mBEEF gives ferroelectric LiNbO3 in R3c an atomic volume of 10.5 Å³/atom. When LiNbO3 (R3c) is measured, the volume is 10.62 Å³/atom (300 K, diffraction).
HLE16 gives ScAl5N6 in P31m an average high-frequency dielectric constant of 4.482, a static refractive index n(0) averaged over directions of 2.117 and an optical birefringence (extraordinary minus ordinary) of 0.040.
SevenNet-0 (machine-learned potential) predicts that the (110) surface plane of BiAsSe in Pnma (3.5 Å thick layer) has a surface formation energy of 0.19 J/m2.
HISS predicts that the (110) surface of Pd4Te in P-421c (15.2 Å film) has a vacuum work function of 5.04 eV.
r2SCAN+SOC gives the (10-11) surface plane of BaZn2Bi2 in P-3m1 (7.2 Å thick layer) a valence band maximum below the vacuum level of 3.37 eV.
AM05 gives P substituting for Cu (site 2 of 2) in Cu3AsSe4 in I-42m (1 in 12) (remark: doubtful: it includes the strain energy of another functional's geometry) an energy of substitution of 1.69 eV.
HISS gives Pd2AuBi4 in R-3m a DOS near EF (about ±0.2 eV) of 0.321 states/eV per atom.
r2SCAN+rVV10 predicts that v_Se (q = 0) (site 2 of 2) in Sc4PSe2S in P2/m (pure-element reservoirs, 32-atom supercell) has an E_f of 4.19 eV.
GGA-PBEsol predicts that Pb_Ga (site 2 of 2) in MnGa2O4 in I-4 (substituted fraction x = 1/10) has a calculated largest eigenvalue gap in the neighborhood of the Fermi level of 0.616 eV and a calculated E_LUMO − E_HOMO of 0.049 eV.
r²SCAN predicts that Pd_i (q = 0) in Hf2ZrPd4Si4 in C2/m (cell size N_atoms = 33) has a maximum change in position of a host atom of 0.504 Å.
r²SCAN predicts that Ta2WMn in Pmma has a DOS near EF (about ±0.2 eV) of 0.531 states/eV per atom.
r²SCAN gives VMoO5 in P4/n (remark: doubtful) a net magnetic moment μ of 0.14 μB per atom.